La3Cd2As6 (C2/m): calculated and measured properties

Volume
- calculated, r2SCAN: 24.86 Å³/atom
- expt.: 24.46 Å³/atom (293 K, diffraction)